Simulation summary

r2SCAN run on Y7In8GeTe16 in R-3m finished: compression modulus = 33 GPa
HSE06 run on ErBi3O6 in R-3 (remark: with spin-orbit coupling) finished: signed distance to the hull of all other phases (positive above) = 73 meV/atom
r2SCAN run on Ba2RuO3 in Immm finished: cell volume per atom = 17.6 A^3/atom
r2SCAN+rVV10 run on Ag8Sn3VTe4S8 in Fmm2, (010) face finished: surface energy per unit area = 0.39 J/m^2
r2SCAN+U+rVV10 run on ungemachite (K3Na8Fe(NO3)2(SO4)6·6H2O) (remark: the magnetic order is undecided) finished: net magnetization = 0.07 μ_B/atom
r2SCAN run on SrLaInO4 in Pnma, (410) surface finished: surface energy per unit area = 0.99 J/m^2
r2SCAN run on Hf4ZrNbSi4 in P4/m, (100) face finished: surface energy per unit area = 2.24 J/m^2
r2SCAN+rVV10 run on Pb6O(BO3)3Br in Pbcm finished: density = 7.54 g cm⁻³, signed distance to the hull of all other phases (positive above) = 2 meV/atom, cohesive energy (E_coh) = 5.20 eV/atom
HSE06, as a correction to r2SCAN+rVV10 run on Ag3Sn2Si3P6 in I-43m, (110) face (remark: a learned potential puts a cut that couldn't be used 0.14 J/m² lower) finished: HSE06 ionisation potential (IP) for the lowest-energy facet = 5.13 eV, EA (HSE06) = 4.65 eV
r2SCAN run on Pd2Al5 in P63/mmc finished: compression modulus = 114 GPa
a search for surface states (r2SCAN) run on BaZn2O3 in Cmc21 (remark: may differ on a face or cut of like energy) finished: theoretical energy range of the band gap covered by surface states = 0.03 eV, theoretical band gap narrowing due to occupied surface states = 0.03 eV, theoretical intrusion of empty surface bands into the bulk gap = 0.00 eV
r2SCAN+rVV10 run on PbS3 in P21/m finished: theoretical smallest valence-to-conduction band separation at the same k-point = 1.02 eV
LDA run on MnAl6 in Cmcm finished: formation energy per atom = -0.18 eV/atom; vs experimental value: formation enthalpy -86.65 kJ/mol
r2SCAN run on Zr6O2N in P-31m, (2-1-12) surface finished: surface energy per unit area = 1.88 J/m^2
r2SCAN run on ReCd11As24 in C222 finished: formation energy per atom = -0.04 eV/atom
r2SCAN run on Lu3InO in Pm-3m finished: formation energy per atom = -1.45 eV/atom